DFT results

Task: estimate the r2SCAN result for Ca substituting for Na in NaC2O2 [P21/c] (1 in 8).
Answer: lattice parameter along the a axis 3.498 Å, unit cell dimension b 6.753 Å, c 10.16 Å, doped-site bond distance d_avg, averaged over the 5 nearest neighbours 2.343 Å and atomic volume change ΔΩ/Ω0 -0.891 %

Q: What does HSE06 give for S-site Bi (BiS) (site 2 of 10) in InZn3AgS5 [P1] (1 in every 20 substituted)?
A: The lattice parameter along the a axis is 6.535 Å, the unit cell dimension b is 6.814 Å, the c is 10.57 Å, the doped-site bond distance d_avg, averaged over the 4 nearest neighbours is 2.684 Å and the atomic volume change ΔΩ/Ω0 is 2.324 %.

Q: What does r2SCAN give for Y substituting for Pd in Pd2In3 [P-3m1] (8.33% Y)?
A: The lattice parameter along the a axis is 4.609 Å, the c is 5.645 Å, the doped-site bond distance d_avg, averaged over the 11 nearest neighbours is 3.050 Å and the atomic volume change ΔΩ/Ω0 is 4.088 %.

Task: estimate the r2SCAN result for Bi5Ca8S [I-4].
Answer: lattice parameter along the a axis 9.445 Å and c 9.693 Å

Q: What does r2SCAN give for TiIn3Y3S8 [R-3m]?
A: The lattice parameter along the a axis is 7.746 Å and the c is 22.24 Å.

Q: What does HSE06 give for S substituting for O in cubic antiperovskite Ca3GeO [Pm-3m] (1 in 8)?
A: The lattice parameter along the a axis is 4.785 Å, the doped-site bond distance d_avg, averaged over the 6 nearest neighbours is 2.555 Å and the atomic volume change ΔΩ/Ω0 is 4.374 %.

Experimentally, Mn2CoSb (F-43m) has a = 5.904 Å (polycrystal, powder XRD).
Task: estimate the r2SCAN result for Mn2CoSb [F-43m] (remark: doubtful: the cell may not be fully relaxed).
Answer: lattice parameter along the a axis 6.000 Å

Q: What does r2SCAN give for Si substituting for As (site 5 of 6) in Ga5BAs6 [P1] (1 in 24)?
A: The lattice parameter along the a axis is 3.888 Å, the unit cell dimension b is 6.782 Å, the c is 10.33 Å, the doped-site bond distance d_avg, averaged over the 4 nearest neighbours is 2.312 Å and the atomic volume change ΔΩ/Ω0 is -0.399 %.